BaSiN2 [Cmce], at 600 K / DFT (r2SCAN) / third-order force as a percentage of the second-order force for classical thermal displacements 18 / percentage contribution of four-phonon processes to the scattering of heat-carrying phonons 10 / off-diagonal contribution to lattice thermal conductivity in percent 9
beta1-ZnNi [P4/mmm] / DFT (r2SCAN) / superconducting Tc (mu* = 0.10) 0.00 K / superconducting Tc (mu* = 0.16) 0.00 K
Sn2GeTe3 [Immm] / r²SCAN+rVV10 (remark: has imaginary modes) / minimum phonon frequency (negative if imaginary) -85 1/cm
Zn2SnSiAs4 [I-42m], at 600 K / DFT (r2SCAN) / median phonon MFP for thermal transport 98 nm / median v_g (heat carriers) 2.4 km s⁻¹ / median τ of heat-carrying phonons 34 ps
SnHg2SiAs4 [I-4], n-type carriers / r²SCAN + SOC (remark: The undoped crystal's own electrons and holes change the coefficient by 10 μV/K or more up to 10¹⁸ per cm³ at 300 K, up to 10¹⁸ at 600 K and up to 10¹⁹ at 900 K, and the second set's often at heavier doping and lower temperature too. Those values hang on the gap, and on giving electrons and holes the same relaxation time. r2SCAN usually makes a gap too narrow) / Seebeck coefficient α for a doping density of 1e+18/cm³ at 900 K -43 μV/K / Seebeck coefficient α for a doping density of 1e+19/cm³ at 900 K -74 μV/K
NaSn(C2O4)F·H2O [P-1], n-type carriers / HSE06 + SOC / maximum PF/τ at 300 K 8.9 ×10¹⁰ W/(m K² s) / maximum PF/τ at 600 K 9.5 ×10¹⁰ W/(m K² s) / maximum PF/τ at 900 K 8.6 ×10¹⁰ W/(m K² s)
L1₁-ordered CuPt / DFT (r2SCAN) / high-energy cut-off of the phonon spectrum 30 meV
AlAuTe2 [Ibam], n-type carriers / r²SCAN + SOC / Seebeck coefficient α for a doping density of 1e+18/cm³ at 600 K -405 μV/K / Seebeck coefficient α for a doping density of 1e+19/cm³ at 600 K -215 μV/K / Seebeck coefficient α for a doping density of 1e+20/cm³ at 600 K -74 μV/K
K2SiP2 [Ibam], holes / r²SCAN + SOC / maximum PF/τ at 300 K 11 ×10¹⁰ W/(m K² s) / maximum PF/τ at 600 K 22 ×10¹⁰ W/(m K² s) / maximum PF/τ at 900 K 29 ×10¹⁰ W/(m K² s)
Ti2AlC MAX phase [P63/mmc], at 300 K / DFT (r2SCAN) / median phonon MFP for thermal transport 50 nm / median v_g (heat carriers) 3.6 km s⁻¹ / median τ of heat-carrying phonons 13 ps
monoclinic wolframite-type cupric tungstate / PBEsol+U (remark: without LO-TO splitting) / ω_max(Γ) 907 1/cm; vs lab value: CuWO4 (P-1): highest zone-centre phonon 906 cm⁻¹ (single crystal, Raman scattering)
magnesium manganese(III) oxide (MgMn2O4) [I4_1/a] / r²SCAN+U / Mg c-axis RMS displacement at 298 K 0.071 Å / u_rms of Mg perpendicular to c at 298 K 0.074 Å / Mn c-axis RMS displacement at 298 K 0.060 Å / u_rms of Mn perpendicular to c at 298 K 0.067 Å / O c-axis RMS displacement at 298 K 0.069 Å / u_rms of O perpendicular to c at 298 K 0.078 Å